First-principles data

Formula	Symmetry	System	Theory	Remark	Ionization potential [eV]	experiment
2H-WSSe	-	ultrathin sheet, 3 monolayers	PBE+D3(BJ)	doubtful	5.68	-
scandium indium nitride (ScInN₂)	I4₁/amd	(001) slab, d_slab = 6.8 Å	LDA	-	4.16	-
ZrSiO₄(100) slab	I-4m2	d_slab = 5.6 Å	PBE	-	5.84	-
rhombohedral GeSe	R3m	ultrathin sheet, 1 layer thick	PBE	doubtful	5.63	GeSe (orthorhombic layered, Pnma): ionisation energy = 5.48 eV (XPS)
SnGeBi2Sb2Te8	-	sheet	HSEsol	doubtful	4.68	-
ruthenium sulfide (RuS₂)	Pnnm	(001) slab, d_slab = 19.8 Å	r2SCAN	-	5.01	-
zincblende SiGe(110) slab	-	H-passivated thin film, t = 11.9 Å	SCAN	-	4.71	-
AlBP2	P3m1	(11-20) surface, 13.9 Å film	PBEsol	-	4.56	-
Sb3GaSe4Te2	Cm	sheet, 1 layer	rev-vdW-DF2	doubtful	5.06	-
rhombohedral CrCl₃	R-3	ultrathin sheet, 1 layer thick	LDA	-	6.67	-
tantalum oxide (Ta₂O₅)	Pmmn	(010) slab, d_slab = 19.5 Å	PBEsol	-	5.63	-
InGaN2	-	(11-20) film, about 8 Å thick (on the ordered crystal's own axes), with Sb for the outermost In	SCAN	-	5.21	-